Crystal	Space group	System	measured	Theory	Result
Ca3Ta4O12F2	R-3m	-	-	HSE	calculated minimum vertical gap between the valence and conduction bands 5.37 eV; calculated E_g^SOC 5.01 eV
Sn2WO5	P2_1/c	-	-	r2SCAN+rVV10	theoretical density 6.36 g/cm³; energy relative to competing phases 29 meV/atom; cohesive energy per atom 5.59 eV atom⁻¹
PbCN2	Pnma	-	-	HSE	calculated minimum vertical gap between the valence and conduction bands 2.88 eV; calculated E_g^SOC 2.35 eV
TbNiAl	P-62m	-	volume = 18.21 Å³/atom (diffraction)	r²SCAN	V/N 18.0 Å3/atom
Ga2SnTe	I-42d	-	-	r²SCAN	ion-clamped dielectric constant (r²SCAN) 16.24
La24InTi7O48	P1	-	-	HSE	V/N 16.3 Å3/atom
Tl4GeS4	Cc	neutral Vac_S	-	r²SCAN	vacancy-induced change in total magnetic moment 0.00 μB
ZrNiGe2	P4/nmm	-	-	GGA-PBEsol	net spin moment 0.00 μ_B/atom